## orthorhombic NiSb₂ (nickel diantimonide) in Pnnm
DFT (r2SCAN) results
volume: 21.1 Å³/atom
experimental value: volume 19.00 Å³/atom (diffraction)

## monoclinic ordered MoS₁.₇₅Se₀.₂₅ in Cm, +1.6% isotropic strain within the (100) plane
r2SCAN+D3(BJ) results
calculated band gap: 0.62 eV